Q: What does GW (G0W0 from PBEsol) give for Ge<sub>2</sub>OF<sub>2</sub> (space group C2/m) (-1.5% isotropic strain within the (001) plane)?
A: The calculated band gap is 4.49 eV.

Q: What does DFT-PBE give for Ru4Ni4Ge3Si5 (space group Pm)?
A: The DOS within ~0.4 eV of E<sub>F</sub> is 0.334 states/eV per atom.

Experimentally, Au (Fm-3m) has a shear modulus of 27 GPa, a Young's modulus of 77 GPa (298 K, commercially pure), a C11 of 191 GPa (cubic, single crystal, 298 K, adiabatic) and a C12 of 157 GPa (single crystal, 298 K, adiabatic).
Task: estimate the r2SCAN+rVV10 result for Au (space group Fm-3m).
Answer: DOS within ~0.2 eV of E<sub>F</sub> 0.268 states/eV per atom, mean Fermi speed 14.26 10⁵ m/s, Hill shear modulus 21.73 GPa, Young's modulus (Voigt–Reuss–Hill average) 62.45 GPa, elastic constant C<sub>11</sub> 181.6 GPa and elastic constant C<sub>12</sub> 156.5 GPa

Q: What does DFT-PBE give for Bi<sub>2</sub>MnCuPr (space group P4/nmm)?
A: The enthalpy of formation is -0.11 eV/atom.

Q: What does DFT-PBE give for BiMgLi<sub>2</sub> (space group P4/mmm)?
A: The enthalpy of formation is -0.35 eV/atom.

Task: estimate the DFT-r2SCAN result for β-Y2Si2O7 (space group C2/m) (-1% biaxial strain in the (100) plane).
Answer: longest O bond length in the first coordination shell 1.637 angstrom and (100) out-of-plane strain 0.829 %

Task: estimate the DFT-PBE result for Ni<sub>2</sub>PtCoSi<sub>4</sub> (space group Pm) (+2% biaxial strain parallel to (010), zero out-of-plane strain).
Answer: DOS within ~0.4 eV of E<sub>F</sub> 0.316 states/eV per atom, E(ε) − E(0) 11.37 meV/atom and mean in-plane normal stress in the tension-positive convention 6.934 GPa

Task: estimate the MEAM (force field) result for MnFe2 (space group Cmme) (+2.4% biaxial strain in the (100) plane).
Answer: E(ε) − E(0) 8.126 meV/atom and mean in-plane normal stress in the tension-positive convention 4.496 GPa